PET-OMat-S (machine-learned potential) gives La7Rh3 [P63mc] an average volume per atom of 29.7 Å^3/atom.

EAM (force field) gives Ag [Fm-3m] (at 2.5 GPa) an average volume per atom of 16.7 Å^3/atom. In experiments on Ag (Fm-3m) at ambient pressure, the volume is 16.87 Å³/atom (diffraction).

PBEsol predicts that Sn3S2Se [P-3m1] has an average volume per atom of 24.5 Å^3/atom.

MACE-MPA-0+D3(BJ) (machine-learned potential) predicts that hexagonal InGaO3 [P63/mmc] has an average volume per atom of 11.8 Å^3/atom. Measurements on InGaO3 (P63/mmc) find a volume of 11.42 Å³/atom (diffraction).

PBEsol predicts that Ca2InVO6 [P4/mmm] has an average volume per atom of 12.3 Å^3/atom.

GFN1-xTB (tight binding) predicts that carbon [R-3m] (-0.5% uniaxial deformation along [1-100]) has an average volume per atom of 8.7 Å^3/atom. Experimentally, unstrained C (Fd-3m) has a volume of 5.67 Å³/atom (303 K, diffraction).

PBE gives ScMn5Sn2C2 [I4/mmm] ((110) plane strained biaxially by -0.75%) an average volume per atom of 14.1 Å^3/atom.

PBE predicts that TaNb2N3 [P-3m1] has an average volume per atom of 10.8 Å^3/atom.

r2SCAN gives LN [Amm2] an average volume per atom of 12.4 Å^3/atom. In the lab, LiNbO3 (R3c) shows a volume of 10.62 Å³/atom (293 K, diffraction).

revPBE predicts that V4CN3 [Pm-3m] (pressure: 7.5 GPa) has an average volume per atom of 8.7 Å^3/atom.

PBEsol predicts that In4N2PAs [Pm] has an average volume per atom of 20.7 Å^3/atom.

PBEsol predicts that In2Sb2PAs3 [Pmm2] has an average volume per atom of 22.9 Å^3/atom.

PBEsol gives Ba2In2O5 [Ima2] (+2% uniaxial strain along [100]) an average volume per atom of 16.9 Å^3/atom. Measurements on unstrained Ba2In2O5 (Ima2) find a volume of 16.97 Å³/atom (diffraction).

WC gives SbO [Pm-3m] an average volume per atom of 16.6 Å^3/atom.

r2SCAN gives Si7C6Ge [Cm] (pressure: 4 GPa) an average volume per atom of 11.7 Å^3/atom.

GFN1-xTB (tight binding) predicts that Si2GeN4 [P21/m] (+1% uniaxial deformation along [100]) has an average volume per atom of 11.9 Å^3/atom.

PBE gives PdCu2AuSn2 [I4mm] an average volume per atom of 18.0 Å^3/atom.

PET-OMAD-S (machine-learned potential) predicts that gallium(III) nitride (-2.4% uniaxial deformation along [1-100]) has an average volume per atom of 11.2 Å^3/atom. In experiments on unstrained GaN (P63mc), the volume is 11.52 Å³/atom (diffraction).

PBEsol gives rock-salt calcium selenide an average volume per atom of 25.4 Å^3/atom.

PET-OMat-S (machine-learned potential) gives GaAl2As2Sb [P3m1] an average volume per atom of 25.8 Å^3/atom.

PBE predicts that SrMnOS [R3m] (pressure: 4 GPa) has an average volume per atom of 17.3 Å^3/atom.

PET-OMat-S (machine-learned potential) predicts that Ga3AlP4 [R3m] (at 3 GPa) has an average volume per atom of 20.1 Å^3/atom.

PBE gives silicon carbide [R3m] an average volume per atom of 10.9 Å^3/atom. Measurements on SiC (P3m1) find a volume of 10.34 Å³/atom (diffraction).

MACE-MPA-0 (machine-learned potential) gives TiNbCSi [R3m] an average volume per atom of 13.7 Å^3/atom.

MACE-MPA-0+D3(BJ) (machine-learned potential) predicts that LiIO3 [P63] has an average volume per atom of 12.9 Å^3/atom. Experimentally, LiIO3 (P63) has a volume of 13.44 Å³/atom (diffraction).

EAM (force field) gives WAl2 [Fm-3m] an average volume per atom of 22.0 Å^3/atom.

r2SCAN predicts that calcite-type scandium borate has an average volume per atom of 10.0 Å^3/atom. As measured, it has a volume of 9.93 Å³/atom (diffraction).

LDA gives BaSrZr2O6 [Pmm2] (-2.4% uniaxial deformation along [001]) an average volume per atom of 13.9 Å^3/atom.

PBEsol predicts that Cs2LiBiBr6 [Fm-3m] (+1% uniaxial deformation along [111]) has an average volume per atom of 33.9 Å^3/atom.

PBE+D3(BJ) gives AlB3N3Sb [P3m1] an average volume per atom of 9.6 Å^3/atom.

PET-MAD-S 1.6+D3(BJ) (machine-learned potential) predicts that ScAlN2 [P3m1] (pressure: 20 GPa) has an average volume per atom of 10.6 Å^3/atom.

PET-OMat-S (machine-learned potential) predicts that FeNi2 [Cmmm] (+0.75% biaxial strain in the (100) plane) has an average volume per atom of 11.2 Å^3/atom.